First-principles data

With r²SCAN, we obtain for α-sodium hydroxide (+1.5% biaxial strain in the (001) plane) a lattice constant a of 3.420 Å, a lattice constant b of 11.12 Å, a lattice constant c of 3.346 Å, a density of 2.088 g/cm³, a mean distance to the nearest neighbour of 1.403 Å and a longest distance from Na to its first shell of neighbours of 2.878 Å. In experiments on NaOH (alpha, orthorhombic, Cmcm), a = 3.404 Å (300 K, Cmcm setting, synchrotron powder X-ray diffraction, on the paper's own axes). In experiments on unstrained NaOH (Cmcm), the density is 2.03 g/cm³.
Calculations on potassium selenide (Fm-3m) (on the lattice of K2Te) with GGA-PBE yield a lowest optical phonon at the zone centre (negative if imaginary) of 74.49 cm⁻¹, a mean electronic relative permittivity of 3.325, a long-wavelength refractive index (mean over directions) of 1.823 and a birefringence (extraordinary less ordinary index) of 0.000.
Calculations on YSiGeNbO8 (I-4m2) with GGA-PBE yield an electron effective mass of 2.34 m_e.
Calculations on MnFeNi2 (Pmmm) (-2% biaxial strain in the (100) plane) with MEAM (force field) yield a volume of 11.4 Å³/atom.
Calculations on Al3NO3 (R-3m) with HSE06@PBE yield a calculated smallest direct gap of 5.569 eV.
Calculations on P-gold(I) bromide (+1.2% biaxial strain in the (001) plane) with DFT-LDA yield a hole mass (harmonic mean over directions) of 0.641 m_e.
Calculations on HfWO5 (I4mm) with GGA-PBE yield an electron effective mass of 0.47 m_e.
Calculations on marcasite-type cobalt diantimonide with SCAN (remark: doubtful: it includes the strain energy of another functional's geometry) yield a formation energy of -0.14 eV/atom. Measurements on CoSb2 (P21/c) find a formation enthalpy of -54 kJ/mol, or -0.187 eV/atom (298 K).